Calculated properties

Calculations on C16H8F3NS3 (P-1) with r2SCAN+rVV10 yield a volume of 11.3 Å³/atom.
Calculations on Sc2RhSi3 (Cm) with r2SCAN yield a volume of 16.1 Å³/atom.
Calculations on La3Mg3Al8 (Immm) with r2SCAN yield a volume of 22.5 Å³/atom.
With r2SCAN, we obtain for NbMoGaC (P-3m1) a volume of 13.8 Å³/atom.
Calculations on Cu4FeSe4 (I-42m) with r2SCAN yield a volume of 19.2 Å³/atom.
With r2SCAN, we obtain for CuS2 (R-3m) a volume of 17.2 Å³/atom. When CuS2 (P21) is measured, the volume is 15.50 Å³/atom (293 K, diffraction).
With r2SCAN, we obtain for CdAlRhS4 (P4122) a volume of 19.1 Å³/atom.
Calculations on Li3Al3(PO4)3(OH)2F (P1) with r2SCAN yield a volume of 9.2 Å³/atom.
Calculations on Cu(NH3)Cl (I213) with r2SCAN+rVV10 yield a volume of 11.7 Å³/atom. In experiments on it, the volume is 12.41 Å³/atom (146 K, diffraction).
With r2SCAN, we obtain for BaHg(SeO4)2 (R-3) a volume of 15.0 Å³/atom.
Calculations on Tl2RhW3O12 (C2/m) with r2SCAN yield a volume of 14.9 Å³/atom.
With r2SCAN, we obtain for Ca2RhPtGe4 (Amm2) a volume of 19.2 Å³/atom.
With r2SCAN+U, we obtain for Na3Mg2NpO6 (C2/m) a volume of 11.8 Å³/atom.
Calculations on Sc2Au2Sn (P4/mbm) with r2SCAN yield a volume of 20.4 Å³/atom.
With r2SCAN, we obtain for Pd4Cu4Au (I4/mmm) a volume of 13.8 Å³/atom.
With r2SCAN, we obtain for Ni3SnSe2S2 (C2) a volume of 19.7 Å³/atom.